Simulation summary

[DFT-PBEsol] In2AlN3 (P3m1): bulk modulus = 152 GPa
[DFT-PBE] Ti5Mn4Bi4 (R3m): volume per atom = 19.2 Å^3/atom
[DFT (LDA)] Tl2ScP2As (P-6m2, #187) (remark: doubtful: it includes the strain energy of another functional's geometry): formation enthalpy = -0.01 eV per atom
[MACE-MPA-0 (machine-learned potential)] C36 NbCo2 (P63/mmc): volume per atom = 12.8 Å^3/atom [experiment: NbCo2 (Fd-3m): volume 12.95 Å³/atom (diffraction)]
[DFT-PBEsol] YAlN2 (R-3m): theoretical band-gap energy = 0.57 eV
[PET-MAD-S 1.6 (machine-learned potential)] AlIn4SbPAs5 (Cm, #8): volume per atom = 27.8 Å^3/atom
[DFT-PBE] Pb2ZrTiO6 (Amm2): volume per atom = 14.4 Å^3/atom
[MACE-MPA-0+D3(BJ) (machine-learned potential)] ordered AlP0.875As0.125 (Cm, #8) (remark: without LO-TO splitting): top zone-centre optical mode = 433 cm-1
[PET-OMat-S (machine-learned potential)] germanium selenide (P63/mmc, #194) (remark: doubtful: it includes the strain energy of another functional's geometry): energy per atom referenced to the Pnma structure = 65.08 meV/atom
[DFT-PBEsol] TiZrHf2O8 (Pm, #6), -3.6% uniaxial strain along [001]: electron effective mass = 2.16 m₀
[DFT-PBE] Ag3V (Pm-3m, #221): net magnetization = 0.88 μ_B/atom
[DFT-PBE] GaInSSe, freestanding sheet, +1.2% uniaxial strain in its plane, at right angles to a shortest lattice vector (remark: doubtful): ionization potential (IP) = 6.04 eV
[DFT-r2SCAN] ZrHfPbBaO6 (Pmmm, #47) (remark: doubtful): electron effective mass = 0.67 m₀
[SevenNet-0 (machine-learned potential)] copper aluminum ditelluride (Amm2, #38) (remark: doubtful: it includes the strain energy of another functional's geometry): formation enthalpy = -0.10 eV per atom
[DFT-PBE] CuTaO3 (R-3c) (remark: doubtful): orientationally averaged electronic relative permittivity εr,∞ = 9.424, long-wavelength refractive index n∞ averaged over polarisation directions = 3.070
[DFT-PBEsol] InAlSc2N4 (Imma, #74), at 9 GPa: volume per atom = 10.5 Å^3/atom